Simulation summary

crystal, symmetry, case, experimental value, theory, result
monoclinic Si3Ge5, Pm, -, -, DFT (PBEsol), volume 21.8 Å³ per atom
cubic Cd4Te3Se, P-43m, -, -, PBE0, calculated smallest direct gap 2.072 eV
wurtzite AlN, P63mc, +1% uniaxial strain along [11-20], -, DFT (PBE), "energy relative to the unstrained cell 1.009 meV/atom; uniaxial stress, positive in tension 3.114 GPa"
cubic PbTiO3, Pm-3m, relaxed from Pm-3m, "PbTiO3 (P4mm): volume 12.62 Å³/atom (298 K, diffraction)", DFT-LDA, volume 11.7 Å³ per atom